Simulation summary

[BLYP] PtF4 (space group I41md): formation energy from the elements = -1.5 eV per atom; vs observed: PtF4 (Fdd2): formation enthalpy -1.412 eV per atom (at 298 K, by solution calorimetry)
[r²SCAN] monoclinic InGa₂PAs₂ (space group Cm, no. 8), neutral phosphorus vacancy, supercell size: 36 atoms: average outward relaxation of the first-neighbor shell around the defect = -0.160 Å, maximum displacement of a host atom from its unrelaxed position = 0.888 Å
[r²SCAN] tetragonal ordered LaP₀.₅As₀.₅ (space group P4/mmm, no. 123), neutral arsenic vacancy, supercell size: 32 atoms: density of electronic states g(E) within roughly 0.4 eV on either side of the Fermi level = 0.265 states/eV per atom
[HSE] Ca3In4O9 (space group R32): average volume per atom = 14 A^3/atom
[r²SCAN] rhombohedral MgCd₅Te₆ (space group R3, no. 146), neutral native tellurium interstitial, supercell size: 24 atoms: maximum displacement of a host atom from its unrelaxed position = 1.686 Å
[r2SCAN+SOC] orthorhombic ordered V₇W₀.₅Mo₀.₅ (space group Cmmm, no. 65), neutral vanadium vacancy (site 5 of 6), supercell size: 32 atoms: density of electronic states g(E) within roughly 0.4 eV on either side of the Fermi level = 1.385 states/eV per atom
[LDA] face-centered tetragonal In, gallium substitutional, 1-in-32 replacement: density of electronic states g(E) within roughly 0.4 eV on either side of the Fermi level = 0.419 states/eV per atom
[HSE] tetragonal Ta₃W₄Cr (space group P4/mmm, no. 123), molybdenum atom occupying a tungsten lattice site (14-fold site), 1-in-16 replacement: substitution energy E_sub = 0.0 eV
[HSE] Zr4CuC2N (space group R-3m), neutral C-on-N antisite, 32-atom cell, from the pure elements (remark: doubtful: it includes the strain energy of another functional's geometry): E_form = 1.6 eV
[SCAN+rVV10] tetragonal CuAl₂O₄ (space group I4₁/amd, no. 141), selenium atom occupying a copper lattice site, 1-in-4 replacement (remark: doubtful: it includes the strain energy of another functional's geometry): substitution energy E_sub = 2.5 eV
[r2SCAN+rVV10] tetragonal RhIn₂ (space group P4/mmm, no. 123), cobalt atom occupying a rhodium lattice site, 1-in-8 replacement: density of electronic states g(E) within roughly 0.4 eV on either side of the Fermi level = 0.479 states/eV per atom
[vdW-DF-C09] monoclinic Sr₂SCl₂ (space group C2/m, no. 12): calculated band gap Eg = 3.8 eV
[r²SCAN] TaAu5 (space group P4/mmm), neutral Au vacancy (site 2 of 3), 24-atom cell: average outward relaxation of the first-neighbor shell around the defect = -0.033 Å, maximum displacement of a host atom from its unrelaxed position = 0.070 Å
[GGA-PBEsol] tetragonal HfNb₂VC₄(100) slab (space group I4/mmm, no. 139), 11.1 Å thick film: electron work function = 3.7 eV
[BEEF-vdW] rhombohedral Zr₃N₄ (space group R3̄m, no. 166), neutral zirconium vacancy (6-fold site), 28-atom supercell, N-rich conditions (remark: doubtful: it includes the strain energy of another functional's geometry): E_form = 6.2 eV
[GGA-PBEsol] trigonal Cu₃Al₂GaTe₆ (space group P31m, no. 157): average volume per atom = 27 A^3/atom